DFT results

Experiment gives K2Te (Fm-3m) a = 8.168 Å (antifluorite) and a density of 2.52 g/cm³ (fluorite, pycnometric). K$_2$Te (dipotassium telluride) [No. 225] was studied in PBEsol, where its lattice constant a equals 8.100 angstrom, its theoretical density equals 2.572 g cm⁻³, its mean nearest-neighbour distance equals 3.507 angstrom and its average distance from K to its 4 nearest neighbors equals 3.507 angstrom. TiHfCN [P3m1] was studied in MACE-MPA-0 (machine-learned potential), where its bulk modulus equals 231 GPa. TiMoN [No. 160] was studied in PBEsol, where its softest optical mode frequency at q = 0 (negative if unstable) equals 202.6 1/cm. Within MACE-MPA-0 (machine-learned potential), MAX-phase Ti$_2$CGe (+0.75% [0001] uniaxial strain) is found to have a total energy per atom referenced to zero strain of 0.387 meV/atom and a uniaxial stress (tension positive) of 1.263 GPa. InAl$_2$As$_2$Sb [No. 119] was studied in GW (G₀W₀@PBE), where its calculated electronic band gap equals 1.38 eV. Measurements on unstrained AlN (P63mc) find a volume of 10.43 Å³/atom (diffraction). AlN (aluminium nitride) (biaxially strained by -2% in the (0001) plane) was studied in PBE, where its volume per atom equals 10.3 Å³/atom. ScAl2N3 [I-4m2] was studied in PBE, where its volume per atom equals 11.9 Å³/atom. Within GW (G₀W₀@PBE), Li$_2$CN$_2$ (dilithium cyanamide) [No. 139] (shear strain of +1.8% between the [100] and [001] directions) (remark: doubtful: the step to a band edge, which was taken from another method's bands, may not hold here) is found to have a calculated electronic band gap of 5.91 eV.